full-Heusler AlFeCo2, (001)-plane biaxial strain: -3% | hybrid DFT (HSE06) | magnetic moment per atom: 1.3 Bohr magnetons per atom [experiment: unstrained AlFeCo2 (Fm-3m): saturation moment per atom = 1.317 μB]
Ti2Zn2Sn (Cmmm) | DFT (r2SCAN) | intrinsic resistivity at 300 K: 51 μΩ cm
tetragonal Ni2TiTaGe4 (P4mm), at 10 GPa | hybrid DFT (HSE06) | V/N: 14 Å³ per atom
orthorhombic Pb3Se4 (Pbam) | DFT-PBEsol | lattice parameter a: 7.808 Å | b lattice parameter: 11.62 Å | c: 4.328 Å | crystal density: 7.928 g/cm3 | average nearest-neighbor distance: 2.887 Å
trigonal Sn2AgPd2 (P-3m1) | DFT-PBEsol | min. optical phonon freq. at Γ (imag. as negative): 82.12 cm⁻¹
rhombohedral Al4Ga3InP8 (R3m) | HISS | conduction-band effective mass: 0.34 m₀
cubic AgAuZrMg (F-43m) | PET-OMat-S (machine-learned potential) | Hill shear modulus: 30.58 GPa | VRH Young's modulus: 83.07 GPa | stiffness matrix element C11: 119.5 GPa | stiffness matrix element C12: 86.74 GPa | stiffness matrix element C44: 46.44 GPa | ν_VRH: 0.358
MnSnS4 (P2/m), +4.5% shear strain between [010] and [001] | DFT (r2SCAN) | magnetic moment per atom: 0.5 Bohr magnetons per atom